HSE06 predicts that HgF (mercury fluoride) in I4/mmm has a calculated band gap of 2.39 eV.
HSE06 predicts that InBr (indium bromide) in Pm-3m has a calculated band gap of 1.40 eV. When InBr (Cmcm) is measured, the band gap is 2.13 eV (single crystal, 2 K, wavelength-modulated absorption).
r²SCAN+rVV10 gives anti-CdCl2-type Cs2O in R-3m a calculated band gap of 1.57 eV. Experimentally, it has a band gap of 2.1 eV (n-type, approximate).
DD-r²SCANH with spin-orbit coupling gives As2TeS2 in P21/c a calculated band gap of 2.08 eV.
HSE06 gives BaS2 (barium sulfide) in I4/mcm a calculated band gap of 2.38 eV. In experiments on BaS2 (C2/c), the band gap is 2.72 eV (nanostructure, diffuse reflectance).
HSE06 with spin-orbit coupling predicts that KAg3Se2 (potassium silver selenide) in C2/m has a calculated band gap of 0.75 eV. As measured, it has a band gap of 1.0 eV (powder, UV-vis spectroscopy).
PBEsol predicts that BaTaNbO6 in Pmc21 has a calculated band gap of 2.74 eV.
HSE06 gives NaBiF4 in P4/mmm a calculated band gap of 5.09 eV.
HSE06 gives CsGeF3 in R3m a calculated band gap of 4.90 eV.
GW (G₀W₀@r²SCAN) predicts that HgGaBSe4 in I-4 (start: r²SCAN) has a calculated band gap of 2.23 eV.
HSE06 predicts that Ba4Pb3O10 (barium lead oxide) in Cmce has a calculated band gap of 1.01 eV.
HSE06 predicts that Ga5Sn2As7I2 in Imm2 has a calculated band gap of 1.62 eV.
HSE06 gives PbBiO (lead bismuth oxide) in P21/m a calculated band gap of 0.73 eV.
HSE06 gives BiLaO2Cl2 in P4/nmm a calculated band gap of 3.84 eV.
r2SCAN gives BaNdO4B in R32 (remark: 4f levels left out) a calculated band gap of 3.75 eV.
HSE06 predicts that LiRbSiO3 in Cc has a calculated band gap of 6.35 eV.